In₂Ga₂NSb₃ in Pmm2; rMS-RPBEl; mean atomic volume 26.7 A^3/atom
In₃B₂As₅ in Imm2; MS0; mean atomic volume 21.6 A^3/atom
TaGaB in P21/m; SG4; mean atomic volume 12.4 A^3/atom
La2O3 in Pbcn; r2SCAN; mean atomic volume 17.3 A^3/atom; vs lab value: La2O3 (Ia-3): volume 18.62 Å³/atom (diffraction)
SrRu₂As₂ in I4/mmm; HSE06; mean atomic volume 19.5 A^3/atom
CsMg₂Zn₂As₃ in Pmmm; PBEsol; mean atomic volume 24.3 A^3/atom
ScInW₂O₈ in P3̄m1; r2SCAN; mean atomic volume 18.0 A^3/atom
Mg₄TeO₇ in R3; PBEsol; mean atomic volume 12.1 A^3/atom
Sr₃SSe₂ in Immm; r2SCAN-L; mean atomic volume 29.5 A^3/atom
SrZrP₂O₈ in C2/m; PBE0+SOC; mean atomic volume 14.1 A^3/atom
MgBeCd₄Se₂Te₄ in C2, +1% uniaxial deformation along [010]; PET-MAD-S 1.6 (machine-learned potential); mean atomic volume 30.3 A^3/atom
Cd₆Ga₂N in Fm3̄m; r2SCAN-L; mean atomic volume 20.2 A^3/atom
CsSrIrH₆ in F4̄3m; SevenNet-l3i5 (machine-learned potential); mean atomic volume 15.6 A^3/atom
Cd₂Zn₄SeS₅ in P1; Stillinger-Weber (force field); mean atomic volume 22.0 A^3/atom
HfCoNiSi3 in R3m, -0.5% biaxial strain in the (0001) plane; TM; mean atomic volume 14.2 A^3/atom
GeBiTe2Se in C2; r2SCAN+D3(BJ); mean atomic volume 32.3 A^3/atom
SrNiRuGe₂ in F222; PBEsol; mean atomic volume 18.0 A^3/atom
WRu₂Ir in Ama2; OFR2; mean atomic volume 14.1 A^3/atom
Al₂Se₅ in C2/m; SevenNet-0+D3(BJ) (machine-learned potential); mean atomic volume 24.8 A^3/atom
HfTi2Te6 in P-31m; HSE06+D3(BJ); mean atomic volume 25.8 A^3/atom
V₂Pd in P4/nmm; PET-OMAD-S (machine-learned potential); mean atomic volume 13.5 A^3/atom
TiCoAl in I4mm, -1.5% uniaxial deformation along [001]; r2SCAN+rVV10; mean atomic volume 13.3 A^3/atom
RhCo4 in I4/m; BLYP; mean atomic volume 12.3 A^3/atom
TiPd7 in I4/mmm; GFN1-xTB (tight binding); mean atomic volume 15.4 A^3/atom
Mo₄ZnGeC₂ in P6̄m2; PBEsol; mean atomic volume 13.0 A^3/atom
ordered GaSe₀.₅S₀.₅ in R3m, +1% (0001) biaxial strain; r2SCAN+D3(BJ); mean atomic volume 23.2 A^3/atom
RuIrGa2 in Fm-3m; HSE06; mean atomic volume 13.5 A^3/atom
WRuIr₂ in Ama2; r2SCAN+D3(BJ)-ATM; mean atomic volume 14.2 A^3/atom
Ba₄CuAg₇ in Fmm2; PBEsol; mean atomic volume 27.7 A^3/atom
TiNI in P4/nmm; r2SCAN+D3(BJ); mean atomic volume 19.4 A^3/atom; vs lab value: TiNI (Pmmn): volume 20.68 Å³/atom (diffraction)
L12 FePt3 in Pm-3m; EAM (force field) (remark: not the ground state); mean atomic volume 13.9 A^3/atom; vs lab value: volume 14.42 Å³/atom (diffraction)
AgAl4 in C2/m; HSE06; mean atomic volume 16.6 A^3/atom